DFT results

Q: What does HISS give for the (100) surface of BaZnO2 (space group Pna21) (6.3 Å film)?
A: The calculated VBM–CBM gap is 3.7 eV.

Task: estimate the HSE06 result for monoclinic Ca2AlTaO6(010) (space group P21/c, No. 14) (8.1 Å film).
Answer: calculated VBM–CBM gap 4.7 eV

Q: What does PBEsol give for cubic PtSbAs(001) (space group P213, No. 198) (15.6 Å film)?
A: The calculated VBM–CBM gap is 0.0 eV.

Q: What does r2SCAN give for trigonal CrTi2MoN4(11-20) (space group P3m1, No. 156) (7.0 Å film)?
A: The calculated VBM–CBM gap is 0.0 eV.

Task: estimate the HISS result for monoclinic Mg2Cd2STe3(010) (space group Cm, No. 8) (11.1 Å film).
Answer: calculated VBM–CBM gap 3.0 eV

Q: What does HISS+SOC give for a (11-20) film of Mg2YAs2 (about 11 Å thick (on the ordered crystal's own axes), with Cd for the outermost Mg)?
A: The calculated VBM–CBM gap is 0.0 eV.

Q: What does HSE06 give for the (100) surface of CsLiI2 (space group Immm) (11.7 Å film)?
A: The calculated VBM–CBM gap is 4.6 eV.

Q: What does HSE06 give for orthorhombic NbW2Rh3Al6 (space group Cmmm, No. 65)?
A: The calculated VBM–CBM gap is 0.0 eV.

Task: estimate the HSEsol result for hexagonal Cu11Al(10-10) (space group P-62m, No. 189) (7.6 Å film).
Answer: calculated VBM–CBM gap 0.0 eV

Q: What does r2SCAN50 give for rhombohedral La3ScO6 (space group R-3, No. 148)?
A: The calculated VBM–CBM gap is 8.7 eV.

Q: What does HSE06 give for a (010) film of Tl2Se5 (about 12 Å thick, with S for the outermost Se)?
A: The calculated VBM–CBM gap is 0.8 eV.

Q: What does GAM give for monoclinic La8AsP2NS3 (space group C2/m, No. 12)?
A: The calculated VBM–CBM gap is 0.0 eV.

Task: estimate the HISS result for the (001) surface of CoS2Cl2 (space group C2/m) (20.9 Å film) (remark: doubtful: a missing or small moment may come from starting with too little spin, or none).
Answer: calculated VBM–CBM gap 0.0 eV

Q: What does HSE12s+SOC give for a (100)-cut slab of ZrMo4 (about 7 Å thick ({210} on the underlying cubic axes))?
A: The calculated VBM–CBM gap is 0.0 eV.

Q: What does HISS give for the (001) surface of ZnAs2 (space group P43212) (9.7 Å film)?
A: The calculated VBM–CBM gap is 2.0 eV.
In experiments on bulk ZnAs2 (monoclinic, P21/c), the band gap is 1.05 eV (exciton optical spectroscopy).

Q: What does HSE06+D3(BJ) give for monoclinic In4Se5S3 (space group Cm, No. 8)?
A: The calculated VBM–CBM gap is 1.0 eV.

Task: estimate the PBEsol result for tetragonal Ag2GaBS4 (space group I-4, No. 82).
Answer: calculated VBM–CBM gap 1.6 eV

Task: estimate the r2SCAN result for monoclinic Rh2CuAl8(010) (space group C2/m, No. 12) (20.4 Å film).
Answer: calculated VBM–CBM gap 0.0 eV

Task: estimate the vdW-DF3-opt1 result for cubic lithium oxide (space group Fm-3m, No. 225).
Answer: calculated VBM–CBM gap 5.1 eV
Experiment gives it a band gap of 8.0 eV.

Task: estimate the MS-B86bl result for trigonal Ca3Mg4Y2(11-20) (space group P-3m1, No. 164) (11.0 Å film).
Answer: calculated VBM–CBM gap 0.0 eV

Task: estimate the HSE06 result for orthorhombic In2GaAs3(100) (space group Cmc21, No. 36) (4.1 Å film).
Answer: calculated VBM–CBM gap 2.5 eV

Task: estimate the HSE06 result for a (010)-cut slab of manganese orthogermanate (about 14 Å thick) (remark: not the ground state; doubtful).
Answer: calculated VBM–CBM gap 1.7 eV

Task: estimate the r2SCAN+rVV10+SOC result for orthorhombic AuAg (space group Pmma, No. 51).
Answer: calculated VBM–CBM gap 0.0 eV

Task: estimate the HISS result for the (010) surface of Cs2AgCuO4 (space group Amm2) (10.4 Å film).
Answer: calculated VBM–CBM gap 3.4 eV

Q: What does SOGGA give for Co3Ga2Ge2 (space group C2/m)?
A: The calculated VBM–CBM gap is 0.0 eV.

Q: What does r2SCAN give for tetragonal Sc4ZrAg5(101) (space group P4/mmm, No. 123) (9.9 Å film)?
A: The calculated VBM–CBM gap is 0.0 eV.

Q: What does HSE06 give for GaAl4BP6 (space group Cm)?
A: The calculated VBM–CBM gap is 1.9 eV.

Task: estimate the HSE06+D3 result for monoclinic Bi2Se2Te (space group C2/m, No. 12).
Answer: calculated VBM–CBM gap 1.3 eV
Experimentally, Bi2Se2Te (alloy, R-3m) has a band gap of 0.25 eV (ARPES at 10-80 K).

Q: What does HSE06 give for the (11-20) surface of YAgOSe (space group R-3m) (3.9 Å film)?
A: The calculated VBM–CBM gap is 2.3 eV.

Task: estimate the PBEsol result for monoclinic germylrubidium (space group P21/m, No. 11).
Answer: calculated VBM–CBM gap 2.3 eV

Task: estimate the HSE06 result for rhombohedral WPd4(10-11) (space group R-3m, No. 166) (9.5 Å film).
Answer: calculated VBM–CBM gap 0.0 eV

Task: estimate the vdW-DF3-opt2 result for Hf2Mo3Si4 (space group P21/c).
Answer: calculated VBM–CBM gap 0.0 eV